Simulation summary

* Mn3Ga in P63/mmc, (0001) surface, 8.1 Å film: DFT-LDA density of states within about 0.2 eV of the Fermi energy 1.296 states/eV per atom, spin polarisation near the Fermi level 10.58 %, largest single-site spin moment (m_max) 0.450 μ_B
* chalcopyrite copper indium diselenide in I-42d, no. 122, (110) face, 8.2 Å film: GGA-PBEsol ionization energy 5.1 eV; vs expt.: CuInSe2 (I-42d): ionisation energy = 5.65 eV (single crystal, (011) face, photoelectron spectroscopy)